Compound; Space group; System; Functional; Formation energy [eV per atom]; lab value
CoIr2S5; C2/c; -; r2SCAN+rVV10; -0.46; -
Fe4Ni2Pt; I4_1/amd; -; r2SCAN meta-GGA; -0.15; -
Au2RuSe2; P1; spin-restricted; r2SCAN+rVV10; -0.04; -
MoCrAl2Ge2; P3_112; -; r2SCAN meta-GGA; -0.17; -
Si3N4; Imma; -; r2SCAN meta-GGA; -1.07; Si3N4 (P63): formation enthalpy = -828 kJ/mol (powder, 298.15 K, fluorine combustion calorimetry)
HfTi2O5; Cmcm; -; HSE06 hybrid DFT; -3.28; -
Na3Os2Sb5; Pc; spin-restricted; r2SCAN meta-GGA; 0.02; -
TaFeAl2; P3m1; -; r2SCAN meta-GGA; -0.23; -
CaIn2O2; P-3m1; no spin; r2SCAN meta-GGA; -1.78; -
Y3Mg2NbN6; C2/m; -; r2SCAN meta-GGA; -1.49; -
Cs2Au2Bi; P-3m1; -; r2SCANh; -0.45; -
Hf2PNSe; R-3m; -; r2SCAN+rVV10; -1.58; -